Simulation summary

We ran r²SCAN on tetragonal CaCuAs (P4/nmm) and found that its V/N is 19.4 Å3/atom.

We ran HSE06 on hexagonal ScHfC2 (P6_3/mmc) and found that its calculated electronic band gap is 0.00 eV.

We ran HSE06 on Ag2ScGaSSe3 (P1) and found that its calculated electronic band gap is 2.51 eV.

We ran Stillinger-Weber (force field) on wurtzite GaN (P63mc) (-2.4% uniaxial strain along [1-100]) and found that its V/N is 11.4 Å3/atom. As measured, unstrained GaN (P63mc) has a volume of 11.52 Å³/atom (diffraction).

When rhombohedral Ti3VC2N2 (R-3m) is calculated with MS-B86bl, the calculated electronic band gap is 0.00 eV.

When rhombohedral ordered In0.2Ga0.8Sb (R3m) is calculated with PBEsol, the lowest optical-branch frequency at the BZ center (negative for an imaginary mode) is 28.18 1/cm, the isotropic average of the lattice thermal conductivity tensor at 300 K is 12.74 W/mK, the 300 K lattice thermal conductivity (LTC) transverse to the c axis is 13.97 W/mK and the Tr(κL)/3 at 300 K with zero isotopic mass variance is 12.91 W/mK. As measured, In0.2Ga0.8Sb (alloy, F-43m) has a thermal conductivity of 0.068 W/(cm K) (polycrystal, 300 K).

We ran BEEF-vdW on trigonal TiPtSSe3 (P3m1) (remark: doubtful: it relaxed to a cell whose proportions differ from the given one's by over 8%) and found that its electronic DOS in a window of about ±0.2 eV centered on the Fermi energy is 0.159 states/eV per atom.

We ran r²SCAN on orthorhombic BaCaBeSb2 (Cmc2_1) and found that its calculated electronic band gap is 0.44 eV.

We ran PET-OMAD-S (machine-learned potential) on tetragonal TiAu4 (I4/mmm) and found that its polycrystalline shear modulus in the Voigt-Reuss-Hill approximation is 34.66 GPa, its isotropic Young's modulus in the Voigt–Reuss–Hill (VRH) scheme is 96.75 GPa, its C11 is 172.6 GPa, its C12 is 134.0 GPa, its C13 is 150.6 GPa and its C33 is 182.6 GPa.

We ran PBEsol on trigonal Y3PdZn2 (P-3m1) and found that its bulk modulus B0 is 78 GPa.

When LuRhH6 (R-3m) (on the lattice of LaRhH6) is calculated with r²SCAN, the lowest optical-branch frequency at the BZ center (negative for an imaginary mode) is -406.9 1/cm.

We ran r²SCAN on TiAl3-type TaPd3 (+1.2% [100] uniaxial strain) and found that its calculated electronic band gap is 0.00 eV.